Within PBEsol, a sheet of Hf2SSe3 is found to have a calculated widest DOS gap near the Fermi level EF of 0.455 eV and a calculated HOMO-LUMO energy gap ΔEHL of 0.455 eV.

Within HSEsol, indium substituting for aluminum (In_Al) in Al2 C1 S1 in P-4m2 (1 out of 16) is found to have a calculated widest DOS gap near the Fermi level EF of 1.157 eV and a calculated HOMO-LUMO energy gap ΔEHL of 1.157 eV.

Within r2SCAN+D3(BJ), ZrSe2Br2 in C2/m is found to have a calculated widest DOS gap near the Fermi level EF of 1.380 eV and a calculated HOMO-LUMO energy gap ΔEHL of 1.380 eV.

Within HISS+SOC, K substituting for Cs (site 1 of 3) in Cs3RbAg2Bi2 in Pm (5.56% K) is found to have a calculated widest DOS gap near the Fermi level EF of 1.156 eV and a calculated HOMO-LUMO energy gap ΔEHL of 1.156 eV.

In experiments on undoped CsCuBr3 (orthorhombic, face-sharing octahedral dimers, C2221), the band gap is 1.8 eV (powder, 300 K, diffuse reflectance UV-Vis). A neutral Br vacancy (site 1 of 2) in CsCuBr3 in I4/mmm (30-atom cell) was studied in r2SCAN, where its calculated widest DOS gap near the Fermi level EF equals 1.171 eV and its calculated HOMO-LUMO energy gap ΔEHL equals 0.000 eV.

C substituting for O (next to 3 Al) in MgAl2O4 in Cmcm (4.17% C) was studied in r2SCAN+D3(BJ) (remark: doubtful), where its calculated widest DOS gap near the Fermi level EF equals 2.630 eV.

Experimentally, LiNbO3 (trigonal, R3c) has a band gap of 4.0 eV. Within evGW0@r2SCAN, ilmenite LN is found to have a calculated widest DOS gap near the Fermi level EF of 6.155 eV and a calculated HOMO-LUMO energy gap ΔEHL of 6.155 eV.

Within HSE06, the neutral oxygen self-interstitial (O_i) in Bi1 La2 O5 in P1 (32-site supercell) is found to have a calculated widest DOS gap near the Fermi level EF of 2.493 eV and a calculated HOMO-LUMO energy gap ΔEHL of 2.493 eV.

Within HSE06, Bi substituting for Rh in ZnRhF6 in R-3 (1 in 4) (remark: doubtful) is found to have a calculated widest DOS gap near the Fermi level EF of 1.822 eV.

Measurements on undoped MgGeP2 (sphalerite, F-43m) find a band gap of 2.0 eV. Platinum substituting for magnesium (Pt_Mg) in chalcopyrite magnesium germanium phosphide (1 out of 8) was studied in r2SCAN+rVV10, where its calculated widest DOS gap near the Fermi level EF equals 0.613 eV and its calculated HOMO-LUMO energy gap ΔEHL equals 0.328 eV.

Al10 As5 Ga2 Sb6 Si1 in P3m1 (middle one of the dopant pairs) was studied in HSE06, where its calculated widest DOS gap near the Fermi level EF equals 1.012 eV and its calculated HOMO-LUMO energy gap ΔEHL equals 0.000 eV.

chalcopyrite GaAlAs2 in I-42d was studied in r2SCAN, where its calculated widest DOS gap near the Fermi level EF equals 1.796 eV and its calculated HOMO-LUMO energy gap ΔEHL equals 1.796 eV.

Ca1 H1 K3 O8 P2 in C2/m was studied in HISS, where its calculated widest DOS gap near the Fermi level EF equals 7.781 eV and its calculated HOMO-LUMO energy gap ΔEHL equals 7.781 eV.

Within HSE06, a neutral magnesium vacancy (V_Mg) in Cd3 Mg2 Te6 Zn1 in P-4m2 (24-site supercell) (remark: doubtful: the moment doesn't fit the electron count, so bands are partly filled on this k-mesh) is found to have a calculated widest DOS gap near the Fermi level EF of 1.513 eV, a calculated HOMO-LUMO energy gap ΔEHL of 0.000 eV, a total magnetization of the cell of 1.25 Bohr magnetons and a max. atomic spin moment ms of 0.245 Bohr magnetons.

Ti substituting for In in CaInO2Cl in C2/m (1 in 6) was studied in TASK, where its calculated widest DOS gap near the Fermi level EF equals 4.392 eV and its calculated HOMO-LUMO energy gap ΔEHL equals 0.000 eV.

Within HSE06, Si substituting for As (site 2 of 3) in In5PAs3Sb in C2 (1 in 9) is found to have a calculated widest DOS gap near the Fermi level EF of 0.325 eV and a calculated HOMO-LUMO energy gap ΔEHL of 0.000 eV.